Simulation summary

[evGW0@r2SCAN] Ga2In4P5As in P3m1, +4.5% uniaxial strain along [1-100], other dimensions held: calculated band-gap energy = 0.64 eV
[MVS] 2H delafossite CuYO2 (remark: doubtful): hole effective mass (harmonic mean over directions) = 1.846 m0
[r2SCAN meta-GGA] Au5Ba in P6/mmm: ΔE_f = -0.49 eV per atom
[r2SCAN+rVV10] HNiTe2 in Pmn2_1 (remark: doubtful): extinction coefficient k at 589 nm = 2.581
[DFT (PBEsol)] Pu4As3P in Pm-3m, +1.5% biaxial strain in the (001) plane: volume = 24.0 Å³/atom
[HSE06 hybrid DFT] Mg3Cd3S4Se2 in C2/m: average Mg-site bond length (6 nearest neighbors) = 2.663 angstrom
[PET-OMat-S+D3(BJ) (machine-learned potential)] C18H10Te4 in P-1, at 3 GPa: volume = 10.8 Å³/atom
[r2SCAN meta-GGA] Hg2Zn3MgS2Se4 in Cm: volume = 24.3 Å³/atom
[DFT (PBEsol)] ZrMg2SiO6 in R3: ΔE_f = -2.98 eV per atom
[GFN1-xTB (tight binding)] Ge3SiC4 in P-6m2, -2% uniaxial strain along [11-20] (remark: doubtful: it relaxed to a cell whose proportions differ from the given one's by over 8%): hole effective mass (harmonic mean over directions) = 1.590 m0, strain energy per atom = 6.953 meV/atom, applied uniaxial stress (σ > 0 for tension) = -6.029 GPa
[r2SCAN+rVV10] CsCl-type NiMn: magnetization M = 0.00 μ_B/atom
[PET-OMat-S (machine-learned potential)] CaPdPO6 in P312, -1.2% biaxial strain in the (0001) plane: volume = 11.6 Å³/atom
[DFT (PBEsol)] Pb5GaMg4 in P4/mmm: volume = 25.1 Å³/atom
[WC] Rh2SrBa3O9 in P-3m1, at 6 GPa: magnetization M = 0.27 μ_B/atom
[PET-MAD-S 1.6+D3(BJ) (machine-learned potential)] TiW2S5Te in Cm: volume = 19.8 Å³/atom
[r2SCAN+D3(BJ)] C2H2N2S in Pnma, at 2 GPa: min. optical phonon freq. at Γ (imag. as negative) = 32.22 cm⁻¹
[r2SCAN meta-GGA] Mg5BeS3Se3 in P3m1: electron effective mass = 0.25 m0
[r2SCANh] BaSrAl4O4Se4 in C222: calculated minimum direct band gap = 3.886 eV
[DFT (PBEsol)] AuCr4GeC2 in P-6m2: density of states within about 0.2 eV of the Fermi energy = 0.958 states/eV per atom, G_H = 88.31 GPa, E_VRH = 233.9 GPa, elastic constant C11 = 354.1 GPa, elastic constant C12 = 150.6 GPa, elastic constant C13 = 159.0 GPa
[MACE-MPA-0 (machine-learned potential)] Cr2ThGe2 in I4/mmm, at 2.5 GPa: volume = 17.9 Å³/atom
[r2SCAN meta-GGA] CuIrSnSe4 in Imma: hole effective mass (harmonic mean over directions) = 0.619 m0
[DFT (PBEsol)] AlInPAs in Pmm2, +3% uniaxial strain along [001], other dimensions held: strain energy per atom = 6.467 meV/atom, applied uniaxial stress (σ > 0 for tension) = 2.882 GPa
[v2-sregTM] Sn3Pd2Co6Sb in Pmm2: density of states within about 0.4 eV of the Fermi energy = 0.913 states/eV per atom, spin polarisation in the vicinity of the Fermi level = -40.93 %, maximum site-projected spin moment = 1.163 μB
[LC-ωPBE] MnCu2SiSSe3 in Cm: magnetization M = 0.62 μ_B/atom
[DFT (PBEsol)] Ni5Si in P-62m: lattice constant a = 4.238 angstrom, cell length c = 3.989 angstrom, crystallographic density D_x = 8.604 g/cm^3, mean NN distance = 2.442 angstrom
[r2SCAN meta-GGA] Cd2GeSiN4 in I-42m, +3% biaxial strain in the (001) plane, other dimensions held: electron effective mass = 0.13 m0
[HSE06 hybrid DFT] AlZr5C2 in P-6m2: calculated band-gap energy = 0.00 eV
[PET-OMAD-S (machine-learned potential)] Ta2Se3 in P21/m, +1.5% biaxial strain in the (100) plane: strain energy per atom = 4.280 meV/atom, average in-plane stress (tensile positive) = 2.239 GPa
[HSE06 hybrid DFT] Cu2USi2 in P4/nmm: magnetization M = 0.43 μ_B/atom [experiment: Cu2USi2 (I4/mmm): saturation moment per atom = 0.35 μB (single crystal, 2 K, magnetisation)]
[r2SCAN meta-GGA] HgSn2Mg2Te5 in Cm: density of states within about 0.2 eV of the Fermi energy = 0.275 states/eV per atom
[vdW-DF-C09] Sn2In4Ag2Au3Cu in Fmm2 (remark: doubtful): density of states within about 0.4 eV of the Fermi energy = 0.389 states/eV per atom
[DFT (PBEsol)] Mg2YSbO6 in R3, +3.6% shear strain between [0001] and [1-100]: strain energy per atom = 3.903 meV/atom, tangential stress = 2.941 GPa